Calculated properties

At the r²SCAN level, La2Pt8As [P4/mmm] shows a modulus of elasticity in shear of 53 GPa and a modulus of elasticity of 144 GPa.

At the r²SCAN level, Ca2YO3 [Immm] shows a modulus of elasticity in shear of 88 GPa and a modulus of elasticity of 217 GPa.

At the r²SCAN level, In3Si23 [Pm-3n] shows a modulus of elasticity in shear of 52 GPa and a modulus of elasticity of 130 GPa.

According to r2SCAN+rVV10, CaLa2Sb2 [P4/mbm] has a modulus of elasticity in shear of 35 GPa and a modulus of elasticity of 87 GPa.

At the r²SCAN level, In2Ga4O9 [P-3c1] shows a modulus of elasticity in shear of 84 GPa and a modulus of elasticity of 223 GPa.

According to r²SCAN, CaPtIn [Pnma] has a modulus of elasticity in shear of 29 GPa and a modulus of elasticity of 78 GPa.

At the r²SCAN level, Ca4CdIn3 [I4/mmm] shows a modulus of elasticity in shear of 23 GPa and a modulus of elasticity of 58 GPa.

According to r2SCAN+rVV10, perovskite barium zirconium trisulfide has a modulus of elasticity in shear of 36 GPa and a modulus of elasticity of 95 GPa. Experiment gives it a Young's modulus of 84.2 GPa (single crystal, nanoindentation).